Q: What does SCAN give for SrGe2 (P-3m1)?
A: The length of lattice vector a is 4.113 Å and the unit-cell parameter c is 5.128 Å.
In the lab, SrGe2 (P-3m1) shows a = 4.104, c = 5.165 Å (experimental value quoted from Evers et al.).

Task: estimate the PBE+D3 result for EuCd2P2 (P-3m1).
Answer: length of lattice vector a 4.296 Å and unit-cell parameter c 6.947 Å
Measurements on it find a = 4.325, c = 7.177 Å (trigonal CaAl2Si2-type, 298 K, XRD).

Q: What does vdW-DF-cx give for LuFe2O4 (#166)?
A: The length of lattice vector a is 3.398 Å and the unit-cell parameter c is 24.977 Å.
In the lab, it shows a = 3.44, c = 25.3 Å (rhombohedral layered, 300 K, hexagonal setting, diffraction).

Task: estimate the HSEsol result for KIO4 (I41/a).
Answer: length of lattice vector a 5.721 Å and unit-cell parameter c 12.297 Å
In the lab, KIO4 (I41/a) shows a = 5.73, c = 12.604 Å (tetragonal, H0_4).